CuSn2 in Fm-3m | r²SCAN (remark: doubtful) | electronic DOS in a window of about ±0.2 eV centered on the Fermi energy: 0.472 states/eV per atom | average Fermi velocity: 11.16 10⁵ m/s
Zr₃In₃Al₂ in P-62m | HSE | bulk modulus K: 97 GPa
AuCu2SbS4 in I-42m, +2% uniaxial strain along [001] | HSE (remark: doubtful) | computed lowest direct band-gap energy E_dir: 0.542 eV
magnesium sulfide in P6₃mc | r2SCAN+D3(BJ) (remark: doubtful: it includes the strain energy of another functional's geometry) | total energy with respect to the P42/mnm structure: -28.23 meV per atom
Ti₂V₂NiZn in I-4m2 | r²SCAN | V/N: 14.1 Å3/atom
ZrMg₂Ga in I4/mmm | OFR2 | electronic DOS in a window of about ±0.2 eV centered on the Fermi energy: 0.951 states/eV per atom | average Fermi velocity: 3.353 10⁵ m/s
SrCaAlTaO₆ in F-43m | BLYP | one-third of the trace of the high-frequency dielectric tensor: 4.252 | long-wavelength refractive index n_∞ averaged over polarisation directions: 2.062 | linear birefringence (e-ray index minus o-ray index): 0.000
K2Li2SeTe in P4mm | HSE | bulk modulus K: 23 GPa
MnZnSe₂ in P-4m2 | rVV10 | V/N: 23.2 Å3/atom
HgCuSTe in R3m | HSE | computed energy band gap: 0.00 eV
Bi2OS2 in Ibam, +3% shear strain between [100] and [001] | r²SCAN | strain energy per atom: -0.012 meV per atom | shearing stress (τ): 0.309 GPa
AlZn₃P₂ in C2/m | GGA-PBEsol | electronic DOS in a window of about ±0.4 eV centered on the Fermi energy: 0.322 states/eV per atom | highest zone-center phonon frequency of the computed cell: 443.2 cm-1 | alloy formation enthalpy from the P-3m1 parent compounds Al₂P and Zn₂P: 1.544 meV per atom
tetragonal Fe2B in I4/mcm, at 8 GPa | HSE | electronic DOS in a window of about ±0.2 eV centered on the Fermi energy: 0.234 states/eV per atom | spin polarization near E_F: 0.17 % | largest single-site spin moment (m_max): 2.784 μB [measured: Fe2B (tetragonal CuAl2-type, I4/mcm) at ambient pressure: ordered moment 1.9 μB (for Fe)]
indium vanadate in Cmcm | HSE | computed lowest direct band-gap energy E_dir: 4.663 eV
ordered Zn₀.₇₅Hg₀.₂₅Se in Cm | AM05+U | CBM effective mass: 0.07 m_0
YZrIr₂Al in I-4m2, -2.4% [001] uniaxial strain | PET-OMat-S (machine-learned potential) | V/N: 20.0 Å3/atom